First-principles data

compound	space group	case	theory	remark	result	measured
Sr3Hg	Fm-3m	at the lattice parameters of Sr3In	PW91	-	lowest optical phonon at the zone centre (negative if imaginary) 21.50 cm⁻¹	-
CdI2-type hafnium diselenide	-	-	rev-vdW-DF2	-	lowest optical phonon at the zone centre (negative if imaginary) 94.62 cm⁻¹	-
ordered Ge0.375Si0.625	Cm	+1.5% [100] uniaxial strain	r2SCAN	-	hole mass (harmonic mean over directions) 0.159 m_e; energy relative to the unstrained cell 2.547 meV/atom; uniaxial stress, positive in tension 2.574 GPa	-
CuAl2 (copper dialuminide)	I4/mmm	-	MACE-MPA-0 (machine-learned potential)	-	volume 14.6 Å³ per atom	CuAl2 (I4/mcm): volume = 14.96 Å³/atom (diffraction)
MnFeRh2	P4/mmm	-	r2SCAN	doubtful: it includes the strain energy of another functional's geometry	formation energy -0.27 eV per atom	-
anti-CdCl2-type caesium oxide	R-3m	(0001) plane strained biaxially by -3.6%, remaining dimensions unchanged	HSE06@PBE	-	calculated smallest direct gap 3.185 eV	unstrained Cs2O (R-3m): smallest direct gap = 2.2 eV (powder, 4.2 K, optical absorption)
SrPbTi2O6	Fm-3m	-	SevenNet-l3i5 (machine-learned potential)	-	longitudinal speed of sound in a polycrystal 6.678 km/s; transverse speed of sound in a polycrystal 3.776 km/s; elastic Debye temperature 540.5 K	-
high-temperature clinoenstatite (magnesium metasilicate)	C2/c	-1.5% isotropic strain within the (001) plane	r2SCAN	-	lattice constant a 9.915 Å; lattice constant b 8.571 Å; lattice constant c 5.329 Å; density 3.168 g/cm³; mean distance to the nearest neighbour 1.688 Å; shortest distance from Mg to its first shell of neighbours 1.980 Å	unstrained MgSiO3 (enstatite, Pbca): density = 3190 kg/m³
SnGe2SiO8	Cmmm	-	rigid-ion Morse (force field)	-	shear modulus (Hill average) 149.2 GPa; Young's modulus (Hill average) 376.8 GPa; Poisson's ratio (Hill average) 0.263; longitudinal speed of sound in a polycrystal 8.819 km/s; transverse speed of sound in a polycrystal 5.001 km/s; elastic Debye temperature 775.1 K	-
V2NiGaN	P4/mmm	at the lattice parameters of Mn2NiGaN	PBEsol	-	mean distance to the nearest neighbour 2.021 Å; mean distance from the V site to its 2 nearest neighbours 1.857 Å	-
NaBeSb	P63/mmc	-2.4% biaxial strain in the (0001) plane	HSE06@PBE	-	calculated band gap 1.29 eV	-
BaNa2S2	P-3m1	-	PBE0	-	calculated band gap 4.77 eV	-
TaWSe2Te2	P-6m2	under 4 GPa	rev-vdW-DF2	-	calculated band gap 0.00 eV	-
ZnRuAs2	R3m	-	PBEsol	-	lattice constant a 3.901 Å; lattice constant c 19.16 Å; density 6.241 g/cm³; mean distance to the nearest neighbour 2.361 Å	-
Pb5SnSe6	P2/m	-0.8% isotropic strain within the (010) plane	r2SCAN	-	lattice constant a 7.485 Å; lattice constant b 4.371 Å; lattice constant c 10.59 Å; density 7.809 g/cm³; mean distance to the nearest neighbour 3.042 Å; shortest distance from Sn to its first shell of neighbours 3.011 Å	-
MoSTe	F-43m	-	PBEsol	-	density of states within about 0.4 eV of the Fermi level 0.654 states/eV per atom	-
HfZr2GeO8	Amm2	-	PBE	-	formation energy -2.83 eV per atom	-
CdHgSTe	P3m1	-1% biaxial strain in the (0001) plane	PBEsol	without LO-TO splitting	highest zone-center phonon frequency 259 cm⁻¹	-
Sr2RuSnO6	I4/m	(100) plane strained biaxially by +1%, remaining dimensions unchanged	MACE-MPA-0 (machine-learned potential)	not the ground state	energy relative to the unstrained cell 2.670 meV/atom; mean in-plane stress, positive in tension 3.147 GPa	-
Zn4GeSiO8	I-4	-	HSE03	-	calculated band gap 4.03 eV	-
K2VO3F	Pnma	-	PBE+U	-	volume 19.1 Å³ per atom	-
Mo2CoCu	Pmm2	at 8 GPa	PBEsol	-	volume 12.5 Å³ per atom	-
Si7C	P-43m	+2% [001] uniaxial strain	PBE	-	density of states within about 0.2 eV of the Fermi level 0.051 states/eV per atom; energy relative to the unstrained cell 3.073 meV/atom; uniaxial stress, positive in tension 2.888 GPa	-
AlBAs2	R3m	-	LDA	-	density 4.368 g/cm³; mean distance to the nearest neighbour 2.166 Å; lattice constant a 3.655 Å; lattice constant c 18.50 Å; mean distance from the As site to its first shell of neighbours 2.225 Å	-